formula	symmetry	measured	theory	remark	volume [Å³ per atom]
Ni2TiAl	Fm-3m	-	HSE	-	12
orthorhombic GdPt	No. 62	volume = 22.25 Å³/atom (diffraction)	LAK	-	24
monoclinic Re<sub>4</sub>Si<sub>7</sub>	No. 8	-	MS2	-	14
hexagonal Cr<sub>2</sub>GaC	No. 194	-	r2SCANh	-	12
orthorhombic LuNiC<sub>2</sub>	No. 38	-	vdW-DF3-opt2	-	11
danburite (CaSi<sub>2</sub>B<sub>2</sub>O<sub>8</sub>)	-	volume = 10.45 Å³/atom (298 K, diffraction)	LDA	-	10
Cu<sub>12</sub>Sb<sub>4</sub>S<sub>13</sub> tetrahedrite	-	volume = 19.00 Å³/atom (295 K, diffraction)	vdW-DF3-opt2	-	19
orthorhombic CsB<sub>3</sub>O<sub>5</sub>	No. 19	volume = 13.49 Å³/atom (diffraction)	HSEsol	-	13
beta-K<sub>3</sub>AlF<sub>6</sub>	-	-	vdW-DF2	-	16
Cs2W3O9(TeO3)	P63	volume = 16.03 Å³/atom (296 K, diffraction)	HSE06+D3	-	16
cubic GeTe	No. 225	volume = 26.81 Å³/atom (diffraction)	r2SCAN+D3	-	26
euclase (BeAlSiO<sub>4</sub>(OH))	-	volume = 8.67 Å³/atom (diffraction)	BEEF-vdW	-	9
TaCl5	C2/m	volume = 26.38 Å³/atom (193 K, diffraction)	PBE+D3	-	27
tetragonal TlInSe<sub>2</sub>	-	volume = 27.77 Å³/atom (diffraction)	GGA-PBE	-	30
B2 ScPt	-	volume = 17.45 Å³/atom (diffraction)	AM05	-	17
C15 MgCu<sub>2</sub>	-	volume = 14.42 Å³/atom (diffraction)	SCAN	-	14
monoclinic Ca<sub>3</sub>WO<sub>6</sub>	No. 14	volume = 12.91 Å³/atom (diffraction)	r2SCAN0	-	13
cubic Laves phase NdIr<sub>2</sub>	-	volume = 18.33 Å³/atom (diffraction)	r²SCAN	-	19
USi3	Pm-3m	volume = 16.44 Å³/atom (diffraction)	RPBE	-	17
LaCoGe3	I4mm	volume = 18.67 Å³/atom (diffraction)	HSE06+D3	-	17
half-Heusler LuPtBi	No. 216	-	LAK	-	25
cubic K<sub>2</sub>S	No. 225	volume = 33.65 Å³/atom (diffraction)	BLYP	-	36
C54 TiSi<sub>2</sub>	No. 70	volume = 14.14 Å³/atom (diffraction)	GGA-PBE	-	14
α-NaSbS<sub>2</sub>	-	NaSbS2 (P-1): volume = 23.95 Å³/atom (diffraction)	HSE	-	25
cubic Tl<sub>3</sub>VS<sub>4</sub>	No. 217	volume = 26.41 Å³/atom (diffraction)	r2SCAN+rVV10	-	26
hexagonal BaMnO<sub>3</sub>	No. 186	BaMnO3 (P63/mmc): volume = 13.54 Å³/atom (diffraction)	rev-vdW-DF2	-	13
orthorhombic Ni<sub>2</sub>Si	No. 62	volume = 10.87 Å³/atom (diffraction)	HSE06+D3	-	10
orthorhombic MoI<sub>2</sub>	No. 64	volume = 34.64 Å³/atom (diffraction)	GGA-PBE	it relaxed far from the starting structure	40
perovskite HoCoO<sub>3</sub>	-	volume = 10.27 Å³/atom (diffraction)	BEEF-vdW	-	11
rock-salt CaSe	-	-	HSE06+D3	-	25
K2Si4O9	P63/m	volume = 12.00 Å³/atom (diffraction)	vdW-DF2	-	13
alpha-quartz-type GaAsO<sub>4</sub>	-	volume = 13.63 Å³/atom (293 K, diffraction)	r2SCAN+rVV10	-	13